Within DFT-r2SCAN, AlCoRuTi [F-43m] is found to have a volume per atom of 13 Å³ per atom. iron(II) sulfate (FeSO4) [Pmn21] was studied in DFT-HSE06 (remark: not the ground state), where its volume per atom equals 11 Å³ per atom. Measurements on FeSO4 (Pnma) find a volume of 11.81 Å³/atom (293 K, diffraction). Sc2RhGeSi [C2/m] was studied in DFT-PBEsol, where its volume per atom equals 17 Å³ per atom. Within DFT-r2SCAN, Sn2Hg3Rb2S8 [P-1] is found to have a volume per atom of 29 Å³ per atom. Within rev-vdW-DF2, ordered ZrPtS1.5Se2.5 [Pm] is found to have a volume per atom of 22 Å³ per atom. Within rVV10, vanadium(V) oxyfluoride (VOF3) [Cmc21] is found to have a volume per atom of 13 Å³ per atom. Experiment gives VOF3 (P21/c) a volume of 13.02 Å³/atom (183 K, diffraction). Within DFT-PBEsol, orthorhombic triiron boride [Pnma] is found to have a volume per atom of 9 Å³ per atom. Within Stillinger-Weber (force field), ordered Zn0.2Cd0.2Hg0.6S0.4Te0.6 [Pm] is found to have a volume per atom of 29 Å³ per atom. Within DFT-r2SCAN, ordered TaMo0.5W0.5N [P4mm] is found to have a volume per atom of 12 Å³ per atom. Within DFT-r2SCAN, rock-salt YSb [Fm-3m] is found to have a volume per atom of 30 Å³ per atom. When it is measured, the volume is 29.28 Å³/atom (diffraction). Within DFT-HSE06, ScZrRuIr [Imm2] is found to have a volume per atom of 17 Å³ per atom. NdKS2 [R-3m] was studied in CHGNet 0.3.0 (machine-learned potential), where its volume per atom equals 28 Å³ per atom. Experiment gives it a volume of 27.39 Å³/atom (301 K, diffraction). Within DFT-PBEsol, boron subphosphide (B6P) [R-3m] is found to have a volume per atom of 9 Å³ per atom. CuI2Cl [P21/m] was studied in DFT-PBEsol, where its volume per atom equals 29 Å³ per atom. YFrO2 [P63/mmc] was studied in PET-MAD-S 1.6 (machine-learned potential), where its volume per atom equals 20 Å³ per atom. PbGeAs4Te8 [Cm] was studied in rev-vdW-DF2, where its volume per atom equals 29 Å³ per atom. Cs2AlH4F [P4/mmm] was studied in SevenNet-l3i5 (machine-learned potential), where its volume per atom equals 21 Å³ per atom. Within DFT-PBEsol, WZr5 [P-1] is found to have a volume per atom of 21 Å³ per atom. Within DFT-r2SCAN, BaAuZn2Si [I4mm] is found to have a volume per atom of 21 Å³ per atom. Within DFT-r2SCAN, InAg2BS4 [I-4] is found to have a volume per atom of 20 Å³ per atom. theta-Ga2Cu was studied in PET-MAD-S 1.6 (machine-learned potential), where its volume per atom equals 15 Å³ per atom. Measurements on it find a volume of 15.59 Å³/atom (diffraction). Within DFT-r2SCAN, W3Zr2HfN6 [P3] is found to have a volume per atom of 12 Å³ per atom. SnCa3Ge5P6 [Cm] was studied in rev-vdW-DF2, where its volume per atom equals 22 Å³ per atom. Ni4CaSb2 [P42/mnm] was studied in DFT-r2SCAN, where its volume per atom equals 16 Å³ per atom. Pd2La8Se2SO3 [C2/m] was studied in DFT-PBEsol, where its volume per atom equals 23 Å³ per atom. Within DFT-r2SCAN, MgLaPd2 [R-3m] is found to have a volume per atom of 22 Å³ per atom. Within DFT-PBEsol, Na2SnI3Cl [Amm2] is found to have a volume per atom of 35 Å³ per atom. Within DFT-HSE06, Sn2Pt2MnLi [P-4m2] is found to have a volume per atom of 20 Å³ per atom. Within DFT-HSE06, Zr6N5O [C2/m] is found to have a volume per atom of 12 Å³ per atom. Within LAK, La2MgSiO6 [I4/m] is found to have a volume per atom of 11 Å³ per atom. Within HISS, Al2Ga2Rh3RuTa4 [Imm2] is found to have a volume per atom of 15 Å³ per atom. Within r²SCAN+D3(BJ), U2SO3Cl4 [R3m] is found to have a volume per atom of 22 Å³ per atom.